DFT results

compound & symmetry & case & method & remark & result & experiment \\
\hline
SnHgSe & P3m1, trigonal & - & DFT-r2SCAN & - & bulk modulus 24 GPa & - \\
Cd₃ZnTeSe₃ & R3m, rhombohedral & - & DFT-PBEsol & - & electron effective mass 0.05 electron masses & - \\
CaMgO4 & P-1 & P-1 order with 58% unlike pairs & DFT-HSE06 & - & formation energy -1.8 eV per atom & - \\
GeO₂ & I4₁/amd, tetragonal & - & DFT-r2SCAN & - & calculated smallest direct gap 3.901 eV & GeO2 (rutile, P42/mnm): band gap 4.68 eV \\
HfAg₃F₇ & Cm, monoclinic & uniaxially strained by +2.4% along [100] & SevenNet-0 (machine-learned potential) & - & volume 15 Å³ per atom & - \\
Sn₄NbS₈Se₂ & C2/m, monoclinic & - & rev-vdW-DF2 & - & formation energy -0.6 eV per atom & - \\
Ga₄HgAs₄S & R3m, rhombohedral & - & PBEsol+D3 & doubtful: the gap is so narrow that the bands may be inverted & electron effective mass 0.02 electron masses & - \\
Al₂In₃N₄Sb & R3m, rhombohedral & P = 3 GPa & DFT (LDA) & - & calculated band gap 0.0 eV & - \\
MnMg₆As₂ & P6̄2m, hexagonal & uniaxially strained by +1.5% along [0001] & HSE12s & - & magnetic moment 0.5 μB per atom & - \\
Sc2Al3BN6 & R3 & - & PET-OMat-S (machine-learned potential) & - & bulk modulus 179 GPa & - \\
Ti3AlN & Pm-3m & +3% biaxial strain in the (111) plane & PBEsol+DMFT & - & largest lasting moment of a d shell in the paramagnet 0.201 μB; largest instantaneous moment of a d shell 1.610 μB; mass enhancement of the quasiparticles 1.288 & - \\
MoKCsOF₅ & Imm2, orthorhombic & -2% isotropic strain within the (010) plane & DFT-r2SCAN & - & volume 19 Å³ per atom & - \\
ScCoAlGa & Cmc21 & - & AM05+U+SOC & - & calculated band gap 0.0 eV & - \\
Ta2IrAl5 & C2/m & +2.4% uniaxial strain along [010] & r2SCAN+SOC & - & density of states within about 0.2 eV of the Fermi level 0.493 states/eV per atom & - \\
MnGa2Se4 & I-4 & spins up-down-up-down & DFT-r2SCAN & - & magnetic moment 0.0 μB per atom & - \\
SnZrHf₄N₈ & Amm2, orthorhombic & - & TASK & - & calculated smallest direct gap 1.204 eV & - \\
VAlO₄ & Cmcm, orthorhombic & - & BLYP & - & formation energy -2.8 eV per atom & - \\
Fe2Cr3O12 & P21/c & on the lattice of Fe2Se3O12 & DFT-HSE06 & - & largest spin moment on one atom 4.147 μB & - \\
ZrNaPO₅ & C2/c, monoclinic & - & GAM & doubtful & electron effective mass 1.64 electron masses & - \\
NbBa₃O₅ & Immm, orthorhombic & - & MACE-MPA-0 (machine-learned potential) & - & bulk modulus 57 GPa & - \\
Ni₂NbTaTi₂Si₁₀ & I4/mmm, tetragonal & - & DFT-HSE06 & - & density of states within about 0.4 eV of the Fermi level 0.281 states/eV per atom & - \\
SrO₂ & Pnma, orthorhombic & +1.5% (010) biaxial strain, out-of-plane dimension fixed & HSE06+BSE & - & binding energy of the lowest direct exciton 2.764 eV & - \\
Co4FePtNi12 & P-1 & -1% uniaxial strain along [100] & DFT-PBEsol & - & longest distance from Ni to its first shell of neighbours 2.605 Å; mean transverse strain 0.293 % & - \\
cubic TaC & - & uniaxially strained by -0.8% along [110] & MACE-MPA-0 (machine-learned potential) & - & volume 11 Å³ per atom & unstrained TaC (Fm-3m): volume 11.04 Å³/atom (diffraction) \\